Simulation summary

RuTa2 (Fmmm, no. 69); MACE-MPA-0 (machine-learned potential); cell volume per atom: 16.6 Å^3/atom
NbO (Pm-3m), -1% uniaxial strain along [111]; PBEsol; cell volume per atom: 12.2 Å^3/atom [measured: unstrained NbO (Pm-3m): volume = 12.44 Å³/atom (diffraction)]
Zn2Ni2Sr (Fmmm, no. 69); HSE06; cell volume per atom: 17.8 Å^3/atom
HfZr2MoN4 (P3m1); N12; cell volume per atom: 11.0 Å^3/atom
Mg6ZrO8 (Fm-3m); r2SCAN; cell volume per atom: 10.5 Å^3/atom
MoV (P4/nmm, no. 129), 4 + 4 superlattice; PET-OMAD-S (machine-learned potential); cell volume per atom: 14.2 Å^3/atom
Ga5In3P2As6 (R3m, no. 160); r2SCAN; cell volume per atom: 24.2 Å^3/atom
Mg2GeO4 (Imma, no. 74); PET-OMat-S (machine-learned potential); cell volume per atom: 10.6 Å^3/atom [measured: Mg2GeO4 (Fd-3m): volume = 10.01 Å³/atom (diffraction)]
BiLa3O3 (C2/m, no. 12); r2SCAN; cell volume per atom: 22.5 Å^3/atom
Sn2S2SeTe (P3m1, no. 156); r²SCAN+rVV10; cell volume per atom: 26.1 Å^3/atom
Cu3Co6Nb2Ta (Immm, no. 71); r2SCAN; cell volume per atom: 12.2 Å^3/atom
AlRbSi (P63/mmc, no. 194); PET-OMat-S+D3(BJ) (machine-learned potential); cell volume per atom: 29.6 Å^3/atom
AlZn4La6Si (I4/mmm, no. 139); r2SCAN; cell volume per atom: 26.5 Å^3/atom
TiRu2RhAl2 (Cmmm), -1.2% uniaxial strain along [010]; MACE-MPA-0 (machine-learned potential); cell volume per atom: 13.8 Å^3/atom
In2Ga4AlP7 (Imm2), +1% uniaxial strain along [100]; GFN1-xTB (tight binding); cell volume per atom: 23.2 Å^3/atom
Hg2AsI2 (P-1, no. 2), at 4 GPa; LDA; cell volume per atom: 26.0 Å^3/atom